DFT results

Ga2Y3N5 (R3m) by PBEsol (remark: doubtful) → mean high-frequency relative permittivity 7.478, isotropically averaged refractive index n(λ → ∞) 2.735
Hg3S2Se (P31m, #157) by Stillinger-Weber (force field) → bulk modulus 62 GPa
L12 Fe3Pt (Pm-3m) by HSE06 (remark: doubtful: the run may have ended in a false, metastable or unconverged electronic or spin state; without LO-TO splitting) → highest phonon wavenumber at q = 0 (without LO–TO splitting) 242 cm⁻¹
Al7N2P5 (R3m, #160) by GFN1-xTB (tight binding) → atomic volume 19.1 Å³ per atom
SnTi2ZrS8 (P2/m, #10), (001) plane strained biaxially by -0.75% by HSE12s → calculated VBM–CBM gap 0.78 eV
KHI2 (C2/c, #15) by PBEsol (remark: without LO-TO splitting) → highest phonon wavenumber at q = 0 (without LO–TO splitting) 1002 cm⁻¹
CuRu2Mo (I4/mmm, #139) by MACE-MPA-0 (machine-learned potential) → heat of formation 0.15 eV/atom
AlIr4Ti5 (P4/mmm, #123) by r2SCAN → DOS within ~0.2 eV of EF 0.964 states/eV per atom
Ca4Bi6O13 (Amm2), at 20 GPa by PBEsol → calculated VBM–CBM gap 1.59 eV; vs lab value: Ca4Bi6O13 (Amm2) at ambient pressure: band gap = 2.82 eV (powder, diffuse reflectance)
gamma-TaNO, (001) plane strained biaxially by -2.4% by HSE06 → calculated min. direct gap 3.668 eV; vs lab value: unstrained TaNO (C2/m): smallest direct gap = 2.59 eV (powder, optical)
Al2Pd (Fm-3m, #225), (001) plane strained biaxially by +1.2% by HSE06 → atomic volume 17.3 Å³ per atom
YIn2GaN4 (P3m1) by MS0 → harmonic average of the effective mass of holes over crystal directions 0.553 m_e